Computed values

Formula	Space group	System	Method	Remark	Result	experiment
cubic PtGaGe	F-43m	-	HISS	-	theoretical band gap 0.0 eV	-
orthorhombic TiTa3Si2	Fmm2	-	hybrid DFT (HSE06)	-	elastic Debye temperature 459.0 K	-
LaNiSb2	P4/nmm	+1% biaxial strain in the (110) plane, other dimensions held	DFT-LDA	-	density of states within about 0.2 eV of the Fermi level 0.655 states/eV per atom	-
orthorhombic IrPt2Al3	Cmmm	-	optB86b-vdW	-	formation energy -0.9 eV/atom	-
tetragonal FrRbK2OBr2	I4mm	-	PET-MAD-S 1.6 (machine-learned potential)	-	bulk modulus 12 GPa	-
tetragonal ScIrZn2	I4/mmm	-	DFT (PBEsol)	-	resistivity at 300 K 18 μΩ cm	-
hexagonal TiZrSnC	P-6m2	-	PET-OMAD-S (machine-learned potential)	-	elastic constant C44 84.57 GPa; Poisson's ratio (Hill average) 0.239; longitudinal speed of sound in a polycrystal 5.776 km/s; transverse speed of sound in a polycrystal 3.384 km/s; elastic Debye temperature 442.8 K	-
tetragonal SrCaO2	P4/mmm	-	PET-OMat-S (machine-learned potential)	-	volume 16 Å³/atom	-
trigonal Co3PtNi2	P3m1	-	PET-OMat-S (machine-learned potential)	-	elastic constant C44 83.98 GPa; Poisson's ratio (Hill average) 0.276; longitudinal speed of sound in a polycrystal 5.365 km/s; transverse speed of sound in a polycrystal 2.986 km/s; elastic Debye temperature 433.5 K	-
Ti2VMoC4	R3m	-	DFT (r2SCAN)	-	formation energy -0.7 eV/atom	-
rhombohedral Ga4AlAs3Sb2	R3m	-	PET-MAD-S 1.6 (machine-learned potential)	-	shear modulus (Hill average) 36.14 GPa; Young's modulus (Hill average) 89.98 GPa; elastic constant C11 111.7 GPa; elastic constant C12 34.72 GPa; elastic constant C13 28.29 GPa; elastic constant C33 122.9 GPa	-
33R-SiC	R3m	under biaxial strain of +1% in the (11-20) plane	hybrid DFT (HSE06)	-	theoretical smallest direct gap 4.071 eV	unstrained SiC (cubic, F-43m): smallest direct gap = 6.0 eV (300 K)
tetragonal WZrTa2Ge2	I4mm	lattice fixed to that of HfZrTa2Ge2	r2SCAN+SOC	-	theoretical band gap 0.0 eV	-
HgZn3S4	P-43m	-	hybrid DFT (HSE06)	-	theoretical smallest direct gap 2.349 eV	-
GaGeTe	C2/m	+2.25% uniaxial strain along [100]	r2SCAN+rVV10+SOC	-	volume 28 Å³/atom	-
In3Ga2As5	R3m	+3% biaxial strain in the (0001) plane, other dimensions held	DFT-LDA	-	energy relative to the unstrained cell 20.11 meV/atom; mean in-plane stress, positive in tension 3.931 GPa	-
tetragonal Zr2GeSnO8	I-4	-	PET-MAD-S 1.6 (machine-learned potential)	without LO-TO splitting	highest zone-center phonon 758 cm-1	-
tetragonal TaGa2Al	I-4m2	-	DFT (r2SCAN)	-	volume 16 Å³/atom	-
monoclinic MgSiO3	C2/m	under biaxial strain of +2.4% in the (001) plane	rigid-ion Morse (force field)	-	volume 11 Å³/atom	unstrained MgSiO3 (Pbca): volume = 10.42 Å³/atom (diffraction)
rhombohedral Rb4MgP2	R-3m	-	DFT (PBEsol)	-	volume 40 Å³/atom	-
cubic Cs3TaS4	I-43m	-	DFT (PBEsol)	without LO-TO splitting	highest zone-center phonon 420 cm-1	-
hexagonal Ta4AuC2S	P-6m2	-	r2SCAN+D3(BJ)	-	volume 14 Å³/atom	-
tetragonal MgHfCu2	P4/mmm	-	DFT (r2SCAN)	-	resistivity from phonons at 300 K (in the basal plane) 23.03 μΩ cm; resistivity from phonons at 300 K (along c) 17.09 μΩ cm; electron-phonon coupling constant λ 0.517; electrons' mean free path at 300 K 5.854 nm	-
hexagonal ZnV4GaC2	P-6m2	-	r2SCAN+SOC	-	theoretical band gap 0.0 eV	-
Sc4Pb3Ge	Cm	-	DFT-LDA	-	density of states within about 0.4 eV of the Fermi level 0.577 states/eV per atom; energy of mixing from ScPb and ScGe in the Cmcm structure 50.38 meV/atom	-
cubic Ba2SrSO6	Fm-3m	-	DFT (PBEsol)	-	electron effective mass 0.50 m_e	-
Pb4CGe3	P-4m2	+3% biaxial strain in the (001) plane	hybrid DFT (HSE06)	-	volume 29 Å³/atom	-
hexagonal RbZnSb	P6_3/mmc	-	hybrid DFT (HSE06)	-	theoretical band gap 1.1 eV	-
tetragonal MnInSn	I4mm	-	DFT (r2SCAN)	-	magnetic moment 1.3 μB/atom	-
rhombohedral Lu2BiSbO6	R3	under biaxial strain of +1% in the (0001) plane	SCAN0	-	theoretical band gap 5.0 eV	-
monoclinic Cd3ZnS3Te	Pm	under biaxial strain of +0.5% in the (010) plane	DFT (PBEsol)	-	energy relative to the unstrained cell 0.341 meV/atom; mean in-plane stress, positive in tension 0.431 GPa	-
SrPdMg	P-6m2	-	DFT (PBEsol)	-	elastic Debye temperature 189.5 K	-